Calculated properties

## ordered Ga0.6Al0.4As [R3m]
PBE0 results
computed band gap: 2.0 eV
experiment: Ga0.6Al0.4As (alloy, F-43m): band gap = 1.92 eV (film, 296 K, band-edge photoluminescence peak energy, composition by AES)

## RbZrFeAs2 [I-4m2], no spin
LDA results
computed band gap: 0.0 eV

## hcp lithium metal
GGA-PBEsol results
computed band gap: 0.0 eV
experiment: Li (bcc, Im-3m): band gap = 0 eV (a metal, no gap)

## cubic hafnia
GW (G0W0@PBE) results
computed band gap: 5.1 eV
experiment: HfO2 (phase not stated): band gap = 5.6 eV

## Ti2TaNi2PdGe3 [Amm2], biaxial ε∥ = -1.5%, (001) plane
vdW-DF results
computed band gap: 0.0 eV

## Cs2PdI6 [I4/mmm]
HSE06@PBE results
computed band gap: 1.3 eV

## PdNi3Ge4 [Pm]
optB88-vdW results
computed band gap: 0.0 eV

## orthorhombic magnesium germanium nitride [Pna2_1], -1.5% [001] uniaxial strain
GGA-PBEsol results
computed band gap: 2.7 eV
experiment: MgGeN2 (Pna21): band gap = 4.28 eV (film, optical transmittance)